Calculated properties

* YInO3 (yttrium indium oxide) in Pnma, +1.5% biaxial strain in the (001) plane: PBEsol calculated smallest valence-to-conduction band gap at the same k-point 2.673 eV
* CuFr5O2Po in P4/mmm: v2-sregTM (remark: doubtful: the gap is so narrow that the bands may be crossed or inverted) calculated smallest valence-to-conduction band gap at the same k-point 0.074 eV
* TlCs4I4Cl in I4, -0.8% uniaxial strain along [100]: MGGAC calculated smallest valence-to-conduction band gap at the same k-point 4.422 eV
* w-boron nitride, -1.2% uniaxial strain along [1-100]: HSE06 calculated smallest valence-to-conduction band gap at the same k-point 9.941 eV; vs experimental value: BN (hexagonal (layered), P63/mmc): smallest direct gap = 6.42 eV (film, 300 K, photocurrent excitation spectroscopy)
* Cs3AuSeS in R3c: TPSSh calculated smallest valence-to-conduction band gap at the same k-point 2.987 eV
* SnGe3O4 in P1, +0.75% biaxial strain in the (001) plane: HSE06 calculated smallest valence-to-conduction band gap at the same k-point 2.657 eV
* TeAsCl in P6_3mc, +2.4% uniaxial strain along [1-100]: LDA+SOC calculated smallest valence-to-conduction band gap at the same k-point 0.872 eV
* Cd6Te5Se in Cm: TPSSh calculated smallest valence-to-conduction band gap at the same k-point 1.260 eV